DFT results

crystal	symmetry	case	theory	remark	result	measured
tetragonal RbAgBr2	P4/nmm	lattice fixed to that of CsAgBr2	HSE06	-	calculated VBM–CBM gap 2.84 eV	-
Zn3Al5	Cmmm	-	WC	-	DOS within ~0.2 eV of EF 0.336 states/eV per atom	-
tetragonal BaMn2PAs	I4mm	-	SevenNet-0 (machine-learned potential)	-	frequency of the lowest Γ-point optical mode (negative values denote imaginary frequencies) 75.35 cm⁻¹	-
monoclinic Co3Ni2	C2/m	-	r2SCAN	-	net magnetic moment μ 1.39 μ_B/atom	Co0.6Ni0.4 (alloy, Fm-3m): saturation moment per atom = 1.33 μB
tetragonal Au2MgSiTe4	I-4	-	rMGGAC	-	calculated VBM–CBM gap 1.19 eV	-
cubic ZrPd3B	Pm-3m	-	PBEsol	-	frequency of the lowest Γ-point optical mode (negative values denote imaginary frequencies) -84.70 cm⁻¹	-
orthorhombic Mg2PtO4	Cmmm	-	GW (G0W0 from HSE06)	-	calculated minimum direct band gap 4.753 eV	-
tetragonal La2PtCuC	P4/mmm	-	N12	-	ΔHf -0.29 eV/atom	-
tetragonal KMnSe2	I-4m2	-	HISS	doubtful: it relaxed to a cell whose proportions differ from the given one's by over 8%	net magnetic moment μ 1.00 μ_B/atom	-
cubic Rb2PbZnF6	Fm-3m	-	HSE06	-	calculated VBM–CBM gap 5.47 eV	-
tetragonal LuB2C2	I4/mcm	-	OFR2	-	DOS within ~0.2 eV of EF 0.163 states/eV per atom	-
orthorhombic Hf3Ni6Zn2Ga	Immm	-	PBEsol	-	DOS within ~0.4 eV of EF 0.666 states/eV per atom; Voigt–Reuss–Hill shear modulus 49.37 GPa; Hill-averaged Young's modulus 135.3 GPa; VRH Poisson's ratio 0.370; polycrystalline longitudinal sound velocity 4.622 km/s; speed of sound (shear waves, polycrystal) 2.099 km/s	-
orthorhombic BaSr2O3	Immm	-	PBEsol	-	atomic volume 19.0 Å³ per atom	-
SrTiSb	I4/mmm	-	HSE06	-	bulk elastic modulus 42 GPa	-
hexagonal CsBeAs	P6_3/mmc	-	WC	without LO-TO splitting	top zone-centre optical mode 523 cm⁻¹	-
Cd2MnS3	P63mc	-	PBEsol	not the ground state	bulk elastic modulus 63 GPa	-
rhombohedral In2Al5As4Sb3	R3m	-	HSE12	-	calculated minimum direct band gap 0.598 eV	-
monoclinic CsH2N	Cm	(100) biaxial strain, ε = +2%	PET-MAD-S 1.6 (machine-learned potential)	doubtful: it relaxed to a cell whose proportions differ from the given one's by over 8%; without LO-TO splitting	top zone-centre optical mode 3445 cm⁻¹	-
α-V2O5	Pmmn	+4.5% uniaxial strain along [010]	GW (G0W0 from r²SCAN)	-	calculated VBM–CBM gap 3.44 eV	unstrained V2O5 (orthorhombic layered (Pmmn)): optical gap = 2.38 eV (optical reflectance)
cubic ZrAuCu4	F-43m	(111) biaxial strain, ε = +1.6%	HISS	-	frequency of the lowest Γ-point optical mode (negative values denote imaginary frequencies) 97.14 cm⁻¹	-
tetragonal Sc2ZrTiAg8	I4/mmm	-	PET-OMat-S (machine-learned potential)	-	frequency of the lowest Γ-point optical mode (negative values denote imaginary frequencies) 40.16 cm⁻¹	-
CuAl2SeTe3	P1	-	PBEsol	-	atomic volume 26.9 Å³ per atom	-
monoclinic Fr2CuAgS3O	Cm	-	AM05+U	doubtful: the cell and its end members may not have kept one structure	enthalpy of mixing ΔH_mix from the Amm2 end members Fr2CuAgO4 and Fr2CuAgS4 19.82 meV atom⁻¹	-
Ba2IrZnN	P4/mmm	-	MACE-MPA-0 (machine-learned potential)	without LO-TO splitting	top zone-centre optical mode 451 cm⁻¹	-
CsRbOsO2F4	Cm	+3% biaxial strain in the (001) plane	r2SCAN	-	atomic volume 18.3 Å³ per atom	-
rhombohedral AgNO3	R-3c	sheared by +4.5% between the [0001] and [11-20] axes	r²SCANh	-	calculated minimum direct band gap 3.041 eV	-
α-SnSe	Pnma	+1.6% uniaxial strain along [100], other dimensions held	SCAN	-	calculated VBM–CBM gap 0.85 eV	SnSe (Pnma): band gap = 0.92 eV (single crystal, grown by chemical vapour transport)
tetragonal IrCuZnAl	I-4m2	-	r²SCAN+SOC	-	DOS within ~0.2 eV of EF 0.303 states/eV per atom; average electron speed at the Fermi level 7.282 10⁵ m/s	-
orthorhombic SrCaFe4Ge4	Cmmm	-	r2SCAN	-	D_calc 5.822 g/cm³; average nearest-neighbor distance 2.587 angstrom; lattice constant a 5.691 angstrom; cell length b 10.99 angstrom; unit-cell edge length c 5.850 angstrom; mean distance between the iron site and the 4 closest atoms 2.450 angstrom	-
monoclinic SrCa5P3At3	Cm	-	DD-r²SCANH	-	calculated VBM–CBM gap 3.00 eV	-
rhombohedral ScZnAsO	R-3m	-	HSE06	-	calculated minimum direct band gap 1.160 eV	-
K2NiF4-type Sr2TiO4	-	sheared by +1.5% between the [100] and [001] axes	HSE06	-	calculated minimum direct band gap 3.679 eV	-